crystal & space group & case & functional & remark & result & measured \\
\hline
IrPtAl$_{2}$ & Cmme, no. 67 & - & DFT-PBEsol & - & near-Fermi-level density of states (DOS, window half-width ≈ 0.4 eV) 0.419 states/eV per atom; G$_{H}$ 84.43 GPa; Hill Young's modulus E$_{H}$ 223.7 GPa; maximum zone-centre vibrational frequency of the computational cell 419.9 cm^-1; Voigt-Reuss-Hill Poisson ratio ν$_{VRH}$ 0.325; longitudinal acoustic velocity (polycrystalline average) 5.013 km s⁻¹ & - \\
Mg$_{2}$Be$_{2}$SSe$_{3}$ & P3m1, no. 156 & - & PET-OMAD-S (machine-learned potential) & - & enthalpy of formation -1.00 eV atom⁻¹ & - \\
γ-CuBr & F-43m & - & DFT (LDA) & - & theoretical E$_{gap}$ 0.38 eV & band gap 2.98 eV (zincblende) \\
TaRuIrCo & Pmmm & - & DFT-r2SCAN & - & mean atomic volume 13.8 A^3/atom & - \\
Nb6Pt3CuNi2 & C2/m & at 5 GPa & DFT (LDA) & - & near-Fermi-level density of states (DOS, window half-width ≈ 0.4 eV) 0.686 states/eV per atom & - \\
LaNi2In2B & P4/mmm & - & DFT-r2SCAN & - & mean atomic volume 17.5 A^3/atom & - \\
Ca$_{3}$Fe$_{2}$O$_{5}$ & Immm, no. 71 & - & DFT-HSE06 & doubtful & theoretical E$_{gap}$ 0.82 eV & - \\
Rb$_{3}$AgTe & P6$_{3}$/m, no. 176 & - & DFT-HSE06 & - & theoretical E$_{gap}$ 0.00 eV & - \\
ZrTiSnS$_{6}$ & Cm, no. 8 & - & r2SCAN+rVV10 & - & orientationally averaged effective hole mass (harmonic average) 0.940 m0 & - \\
CsTlAg$_{2}$Br$_{3}$Cl & P1, no. 1 & - & r2SCAN+SOC & - & enthalpy of formation -1.05 eV atom⁻¹ & - \\
SrMgTe$_{2}$ & R$\bar{3}$m, no. 166 & - & r2SCAN0 & - & theoretical minimum direct band gap 3.905 eV & - \\
MgHg$_{2}$Be$_{2}$S$_{5}$ & Imm2, no. 44 & - & DFT-PBEsol & doubtful & average high-frequency dielectric constant 7.047; n$_{avg}$ (long-wavelength limit, mean over directions) 2.655 & - \\
CdCN$_{2}$ (cadmium cyanamide) & I$\bar{4}$m2, no. 119 & - & PET-OMat-S (machine-learned potential) & - & mean atomic volume 17.4 A^3/atom & CdCN2 (R-3m): volume 13.10 Å³/atom (diffraction) \\
Al$_{3}$P$_{2}$As & C2/m, no. 12 & - & DFT-HSE06 & - & theoretical E$_{gap}$ 1.05 eV & - \\
ZnYAl$_{4}$ & P$\bar{3}$m1, no. 164 & on the lattice of MgYAl4 & DFT-r2SCAN & - & theoretical E$_{gap}$ 0.00 eV & - \\
La$_{2}$PdGa & P4/mmm, no. 123 & - & DFT-PBEsol & - & lowest optical phonon frequency at Γ (imaginary shown as negative) 62.46 cm^-1 & - \\